First-principles data

| compound | symmetry | case | functional | remark | result | measured |
|---|---|---|---|---|---|---|
| Ti3CuAl2 | P4/mmm | - | optPBE-vdW | - | DOS within ~0.2 eV of E_F 0.866 states/eV per atom; modulus of rigidity (Hill average) 60.05 GPa; modulus of elasticity (Hill average) 153.6 GPa; elastic stiffness constant C11 174.7 GPa; elastic stiffness constant C12 75.11 GPa; elastic stiffness constant C13 95.94 GPa | - |
| ZrAg2Cl6 | R-3, No. 148 | - | r2SCAN+D3(BJ) | - | calculated E_gap 3.0 eV | - |
| InPd3 | Pm-3m, No. 221 | -0.75% biaxial strain parallel to (111) | r²SCAN | - | minimum optical phonon frequency ω_min at the Γ point (imaginary modes negative) 119.8 cm⁻¹ | - |
| MoBiN3 | Pmc2_1, No. 26 | - | r²SCAN | - | directionally averaged hole effective mass (harmonic mean) 0.537 m_e | - |
| TiTe2 | Fd-3m, No. 227 | - | CHGNet 0.3.0 (machine-learned potential) | - | minimum optical phonon frequency ω_min at the Γ point (imaginary modes negative) -50.70 cm⁻¹ | - |
| NbTi | Pm-3m, No. 221 | - | r2SCAN+SOC | - | calculated E_gap 0.0 eV | - |
| TaPd3Si2 | P4/mmm | - | r²SCAN | - | DOS within ~0.4 eV of E_F 0.584 states/eV per atom; highest Gamma-point phonon wavenumber of the calculated cell 282.6 cm⁻¹ | - |
| Sn2NiAuPd | P3m1, No. 156 | - | MACE-MPA-0 (machine-learned potential) | without LO-TO splitting | highest phonon wavenumber at q = 0 (without LO–TO splitting) 192 cm⁻¹ | - |
| ordered BiTe0.5S1.5 | P1, No. 1 | - | evGW@r2SCAN | - | calculated E_gap 1.2 eV | - |
| Ga4Ni4SiGe | C2/m, No. 12 | - | r²SCAN | - | calculated E_gap 0.0 eV | - |
| GaAg2BS4 | I-4, No. 82 | - | r²SCAN | - | lattice parameter a 5.610 Å; cell length c 9.545 Å; mass density 4.693 g cm⁻³; mean nearest-neighbour (NN) spacing 2.139 Å | - |
| CuGeP2 | I-42d, No. 122 | - | PBEsol | - | bulk resistivity at room temperature 29 μΩ-cm | - |
| ZrP2O6F2 | P-3m1, No. 164 | +2% biaxial strain parallel to (0001) | r2SCAN+D3(BJ) | doubtful | cell length c 5.551 Å; out-of-plane strain normal to (0001) -4.445 % | - |
| Y2SrSe4 | Fd-3m, No. 227 | - | PBEsol | - | low-frequency dielectric constant 13 | - |
| Ca3In6Bi2Sb | C2/m | - | SOGGA | - | E_f -0.4 eV atom⁻¹ | - |
| VB3 | R-3m | - | PET-OMAD-S (machine-learned potential) | - | B_0 230 GPa | - |
| Ti2BiKO6 | Pmm2, No. 25 | - | SevenNet-l3i5 (machine-learned potential) | - | E_f -2.5 eV atom⁻¹ | - |
| Ti3As4 | Pnma | - | PET-OMat-S (machine-learned potential) | - | E_f -0.6 eV atom⁻¹ | - |
| CuAu-ordered GaCuS2 | P-4m2, No. 115 | - | B3PW91 | - | calculated E_gap 2.0 eV | GaCuS2 (chalcopyrite, I-42d): band gap = 2.38 eV (298 K) |
| LiPt2Y | I4/mmm, No. 139 | - | r²SCAN | - | DOS within ~0.2 eV of E_F 0.345 states/eV per atom; Fermi velocity averaged over the Fermi surface 7.252 10⁵ m/s; direction-averaged Drude plasma frequency 5.986 eV; intraband plasma frequency ω_p (E ∥ ab) 6.401 eV; ħω_p,c 5.056 eV; direction-averaged ρλ 12.76 10⁻¹⁶ Ω m² | - |
| LaH2I | R-3m, No. 166 | - | r2SCAN+D3(BJ) | - | directionally averaged hole effective mass (harmonic mean) 1.483 m_e | - |
| Ga3ZrHf5N3 | Cm, No. 8 | - | PET-OMAD-S (machine-learned potential) | - | modulus of rigidity (Hill average) 81.46 GPa; modulus of elasticity (Hill average) 206.2 GPa; highest Gamma-point phonon wavenumber of the calculated cell 535.6 cm⁻¹; energy relative to the composition-weighted average of Hf2GaN and Zr2GaN in their R3m forms 0.607 meV/atom; Poisson's ratio ν_H in the Hill approximation 0.266; polycrystalline longitudinal elastic wave velocity v_l 4.782 km s⁻¹ | - |
| Z phase (CrTaN) | - | +1.5% biaxial strain parallel to (001) | rMGGAC | - | DOS within ~0.2 eV of E_F 0.371 states/eV per atom | - |
| Mn7Co | Fm-3m, No. 225 | cell parameters taken from CoNi7 | PBEsol | - | mean nearest-neighbour (NN) spacing 2.449 Å; avg. NN distance at the Mn site (12 neighbors) 2.449 Å | - |
| AlLaSeS | Pm, No. 6 | - | r²SCAN | - | directionally averaged hole effective mass (harmonic mean) 0.361 m_e | - |
| Ga2Mo3HfC2 | P3m1, No. 156 | - | PBEsol | - | minimum optical phonon frequency ω_min at the Γ point (imaginary modes negative) 75.40 cm⁻¹; ab-plane electron-phonon resistivity at 300 K 26.83 μΩ-cm; phonon resistivity ρ_ph parallel to c at T = 300 K 274.0 μΩ-cm; electron-phonon coupling strength λ 0.590; conduction-electron mean free path at 300 K 3.692 nm | - |
| Al2B3N5 | R3m, No. 160 | - | PBEsol | - | minimum optical phonon frequency ω_min at the Γ point (imaginary modes negative) 136.9 cm⁻¹; lattice thermal conductivity at 300 K, averaged over x, y and z 82.55 W/mK; lattice contribution to the thermal conductivity normal to the c axis at 300 K 102.1 W/mK; Tr(κ_L)/3 at 300 K with zero isotopic mass variance 85.95 W/mK | - |
| BiInS | P2_1/m, No. 11 | - | LDA | - | atomic volume 27 Å3/atom | - |
| Sn2Ir2Ba | I4/mmm, No. 139 | - | HSE06 | - | atomic volume 24 Å3/atom | - |
| CuIr2 | I4/mmm, No. 139 | - | HSE06 | without LO-TO splitting | highest phonon wavenumber at q = 0 (without LO–TO splitting) 221 cm⁻¹ | - |
| Mg2ZnCo2O5 | Imm2 | - | r2SCAN+rVV10 | - | total magnetic moment per atom 0.6 μB per atom | - |
| ordered Sn0.25Ge0.75S | Pm, No. 6 | - | HSE06 | - | calculated E_gap 1.5 eV | Sn0.25Ge0.75S (Pnma): band gap = 1.4 eV (nanostructure, diffuse reflectance) |